DFT results

Calculations on monoclinic SrC₂N₂Se₂ (space group C2/c, monoclinic) (at the lattice parameters of SrC₂N₂S₂) with DFT (PBEsol) yield an average nearest-neighbor distance of 1.558 Å and a mean first-shell distance at the Se site of 1.775 Å.
In experiments on MnP (Pnma), the volume is 12.34 Å³/atom (diffraction). With SevenNet-0 (machine-learned potential), we obtain for orthorhombic MnP (space group Pnma, orthorhombic) a V/N of 11.8 Å3/atom.
Calculations on CuAgCl2 (space group P4/mmm) with MACE-MPA-0+D3(BJ) (machine-learned potential) yield a B0 of 55 GPa.
Calculations on InGaAl2O6 (space group R3) (+1.6% biaxial strain in the (0001) plane, other dimensions held) with DFT (PBE) (remark: doubtful) yield a hole effective mass (harmonic mean over directions) of 3.485 m_0 and an E(ε) − E(0) of 7.504 meV per atom.
Experiment gives GaSb (F-43m) a highest zone-centre phonon of 226 cm⁻¹ (by Raman scattering, on a bulk sample). Calculations on wurtzite GaSb (space group P63mc) with PBE+D3(BJ) (remark: without LO-TO splitting) yield an ω_max(Γ) of 225 cm⁻¹.
As measured, GaP (F-43m) has a bulk modulus of 88.7 GPa. With RPBE+D3, we obtain for zinc blende GaP (space group F4̄3m, cubic) a B0 of 82 GPa.
When unstrained SnZnCu2Se4 (I-4) is measured, a = 5.688, c = 11.338 Å (XRD). When unstrained SnZnCu2Se4 (tetragonal, I-4) is measured, the density is 5.68 g/cm³. Calculations on kesterite SnZnCu₂Se₄ (+1% strain applied along the [110] axis) with DFT (PBEsol) yield a lattice parameter c of 11.26 Å, a density ρ of 5.710 g/cm3, an average nearest-neighbor distance of 2.423 Å, a shortest bond length from Sn to its first coordination sphere of 2.591 Å, a distance from tin to the furthest atom in its first coordination sphere of 2.596 Å and a mean transverse normal strain of -0.320 %.
Calculations on CuAu-I ordered InGaAs₂ (space group P4̄m2, tetragonal) (at 1.5 gigapascals) with DFT (r2SCAN) yield a V/N of 25.0 Å3/atom.
With CHGNet 0.3.0 (machine-learned potential), we obtain for MgCr2S4 (space group Fd-3m) (at 5 GPa) an elastic stiffness c11 of 81.78 GPa, an elastic stiffness c12 of 95.99 GPa and an elastic stiffness c44 of 15.34 GPa.
With DFT (r2SCAN), we obtain for cubic ZrOS a G_VRH of 58.45 GPa, a Hill-averaged Young's modulus of 154.3 GPa, an elastic stiffness c11 of 216.8 GPa, an elastic stiffness c12 of 105.8 GPa and an elastic stiffness c44 of 60.47 GPa.
Calculations on orthorhombic Li₅PS₄Cl₂ (space group Amm2, orthorhombic) with DFT (r2SCAN) yield a distance from lithium to the furthest atom in its first coordination sphere of 2.707 Å.
With DFT (r2SCAN), we obtain for AgCs₂SbCl₆ double perovskite a computed minimum vertical band gap of 2.665 eV.
As measured, unstrained SnAu (P63/mmc) has a volume of 22.35 Å³/atom (diffraction). Calculations on NiAs-type SnAu ((112̄0) plane strained biaxially by -4.5%) with PET-MAD-S 1.6 (machine-learned potential) yield a V/N of 22.1 Å3/atom.
Calculations on CaCdMnO4 (space group I4mm) with DFT (PBEsol) yield a cell parameter a of 3.654 Å, a lattice parameter c of 11.82 Å, a density ρ of 5.708 g/cm3 and an average nearest-neighbor distance of 1.972 Å.
Calculations on trigonal Al₂W₃Zr₃C₄ (space group P3m1, trigonal) with optB86b-vdW yield a formation energy from the elements of -0.48 eV per atom.
Calculations on a 2D form of Pd₂TeSeS₂ with DFT (r2SCAN) (remark: doubtful) yield an electron affinity of 4.09 eV.
Calculations on CoNiCuGa (space group F-43m) with DFT (PBE) yield a net spin moment of 0.24 μB per atom.
Calculations on monoclinic Sn₄S₂SeTe (space group Pm, monoclinic) ((100) plane strained biaxially by -1%) with DFT (LDA) yield a hole effective mass (harmonic mean over directions) of 0.493 m_0.
With PET-OMat-S (machine-learned potential), we obtain for Sn5Si3 (space group P-43m) a V/N of 30.0 Å3/atom.
With PBE0@PBE, we obtain for a 2D form of MoWSe₄ a computed band gap of 2.73 eV.
With PBE+D3(BJ), we obtain for LiZr4N4Cl4 (space group R-3m) a V/N of 16.5 Å3/atom.
Calculations on orthorhombic MoW₂NbSe₈ (space group Pmm2, orthorhombic) ((010) plane strained biaxially by -1.5%) with r²SCAN+D3(BJ) yield a computed band gap of 0.00 eV.
Calculations on Sc2HfO5 (space group Cmc21) with DFT (PBE) yield an average electron effective mass of 1.83 m_0.
Calculations on InBN2 (space group P3m1) (on the lattice of GaBN2) with DFT (r2SCAN) yield an average electron effective mass of 0.33 m_0.